| Formula | Symmetry | Case | Functional | Remark | Result | measured |
|---|---|---|---|---|---|---|
| AgCl (silver chloride) | - | (110)-cut slab, thickness ~10 Å, Au replacing the outermost Ag atoms | DFT (PBEsol) | doubtful | workfunction 5.81 eV | - |
| Ca<sub>2</sub>CuO<sub>3</sub> (calcium copper oxide) | - | (001)-cut slab, thickness ~12 Å, Sr replacing the outermost Ca atoms | DFT (PBE) | - | workfunction 1.98 eV | - |
| intermetallic RuIrZnSn(110) slab | P4mm, no. 99 | film thickness 6.6 Å | DFT (PBE) | - | workfunction 4.54 eV | - |
| Si<sub>3</sub>C<sub>5</sub> | - | freestanding sheet | GFN1-xTB (tight binding) | doubtful: the cell and its end members may not have kept one structure | mixing enthalpy ΔH<sub>mix</sub> referenced to the corresponding pure C and Si sheets 255.6 meV per atom | - |
| L12 Pd<sub>3</sub>Fe(111) slab | - | film thickness 11.0 Å | DFT (LDA) | doubtful | density of states within about 0.2 eV of the Fermi energy 1.013 states/eV per atom; spin polarization near the Fermi level -37.21 % | - |
| WSSe | R3m | sheet, 1 layer | r2SCAN+rVV10 | doubtful | electron affinity χ 4.02 eV | - |
| RuCoPdNiSi<sub>8</sub> | Cm, no. 8 | - | DFT (r2SCAN) | - | density of states within about 0.4 eV of the Fermi energy 0.261 states/eV per atom | - |
| AlNbO4 | Cmmm | - | DFT (r2SCAN) | doubtful: it includes the strain energy of another functional's geometry | formation energy -3.08 eV per atom | - |
| Ca<sub>4</sub>Hf<sub>3</sub>ZrS<sub>12</sub> (calcium hafnium zirconium sulfide) | Pm, no. 6 | V<sub>S</sub><sup>×</sup> defect (site 10 of 12), 40-site supercell | DFT (PBEsol) | doubtful | total spin magnetic moment of the cell 0.233 μB; max. atomic spin moment m<sub>s</sub> 0.036 μB | - |
| intermetallic Sc<sub>2</sub>Hf<sub>2</sub>Cu<sub>3</sub>Ag | I4mm, no. 107 | - | rev-vdW-DF2 | - | volume per atom 17.6 Å³ per atom | - |
| intermetallic CoAuAgGa | P4mm, no. 99 | - | vdW-DF-C09 | doubtful: it includes the strain energy of another functional's geometry | formation energy 0.00 eV per atom | - |
| SrBi2O6 | P-31m | - | DFT (PBEsol) | - | a-axis length 5.581 Å; unit-cell parameter c 5.344 Å | a = 5.541, c = 5.34 Å (diffraction) |
| SnSiGe2 | Cm | - | DFT (PBE) | - | volume per atom 25.7 Å³ per atom | - |
| Pt<sub>3</sub>Bi<sub>2</sub>S<sub>2</sub> (platinum bismuth sulfide) | I2<sub>1</sub>3, no. 199 | Br<sub>S</sub> defect, on 1 of 8 sublattice sites | DFT (PBE) | - | density of states within about 0.4 eV of the Fermi energy 0.263 states/eV per atom | - |
| Hf<sub>2</sub>ZrTi<sub>2</sub>N<sub>5</sub> (hafnium zirconium titanium nitride) | I4/mmm, no. 139 | (110) facet, film thickness 6.6 Å | PW91 | - | density of states within about 0.2 eV of the Fermi energy 0.374 states/eV per atom | - |
| ordered WSe<sub>1.5</sub>S<sub>0.5</sub> | Cm, no. 8 | - | rev-vdW-DF2 | doubtful | electron band mass 0.53 m0 | - |
| 3R-MoSe<sub>2</sub> | - | freestanding sheet, 1L | rev-vdW-DF2 | - | formation energy -0.56 eV per atom | - |
| TiTaNbC3 | Cm | neutral Ta-on-Ti antisite, under +0.75% of biaxial strain in the (10-10) plane, 24-atom cell | DFT (LDA) | - | mean outward NN displacement Δr around the defect 0.015 Å; largest atomic shift in the host crystal 0.018 Å | - |
| ordered Sn<sub>0.2</sub>Si<sub>0.8</sub>C | P3m1, no. 156 | Cu<sub>i</sub><sup>×</sup> defect, relative to the pure elements, supercell of 30 atoms | DFT (PBE) | - | formation energy E<sub>f</sub> 4.84 eV | - |
| NiCuAl | P3m1 | neutral Ni vacancy, 27-atom cell | DFT (PBE) | - | density of states within about 0.4 eV of the Fermi energy 0.569 states/eV per atom | - |
| SrCaTi2O6 | Fm-3m | - | rigid-ion Morse (force field) | - | G<sub>H</sub> 100.5 GPa; E<sub>Hill</sub> 252.7 GPa | - |
| ordered Al<sub>0.5</sub>In<sub>1.5</sub>O<sub>3</sub> | Cm, no. 8 | - | SevenNet-l3i5 (machine-learned potential) | - | volume per atom 12.8 Å³ per atom | - |
| SbP | - | freestanding sheet, at an in-plane biaxial strain of +4.5% | DFT (PBEsol) | doubtful | electron affinity χ 4.28 eV | - |
| ordered In<sub>2</sub>S<sub>2.5</sub>Se<sub>0.5</sub> | C2, no. 5 | Se<sub>S</sub><sup>×</sup> defect (site 1 of 3), relative to the pure elements, supercell of 40 atoms | r2SCAN+D3(BJ)-ATM | - | formation energy E<sub>f</sub> 0.36 eV | - |
| ordered Cd<sub>0.5</sub>Zn<sub>0.5</sub>Cl<sub>2</sub> | C2/m, no. 12 | freestanding sheet, 1L | PBE+D3 | - | valence band maximum below the vacuum level 7.85 eV | - |
| Ge<sub>3</sub>SnSi<sub>2</sub>N<sub>8</sub> | Pm, no. 6 | - | DFT (PBEsol) | doubtful | formation energy -0.37 eV per atom | - |
| LaYAl<sub>2</sub>O<sub>6</sub> (lanthanum yttrium aluminum oxide) | R32, no. 155 | Cd<sub>Al</sub> defect, on 1 of 8 sublattice sites | DFT (PBEsol) | - | a-axis length 5.367 Å; unit-cell parameter c 13.11 Å; average bond length at the dopant site (6 nearest neighbors) 2.144 Å; relative change in mean atomic volume 4.207 % | - |
| Sr2ZrPbO6 | Fm-3m | - | DFT (PBE) | - | electron band mass 0.38 m0 | - |
| GaAl<sub>5</sub>Sb<sub>3</sub>As<sub>3</sub> | Pm, no. 6 | - | DFT (PBEsol) | - | electron band mass 0.09 m0 | - |
| ordered Mg<sub>0.5</sub>Zn<sub>0.5</sub>O(100) slab | Pmn2<sub>1</sub>, no. 31 | film thickness 6.5 Å | DFT (PBEsol) | - | surface energy γ 1.24 J/m2 | - |
| CdGeSe<sub>2</sub> | R3m, no. 160 | freestanding sheet, 4-layer-thick film | rev-vdW-DF2 | doubtful | workfunction 6.15 eV | - |
| InSbTe3 | R3m | sheet, 3 layers | PBE+D3(BJ) | doubtful | density of states within about 0.2 eV of the Fermi energy 0.156 states/eV per atom | - |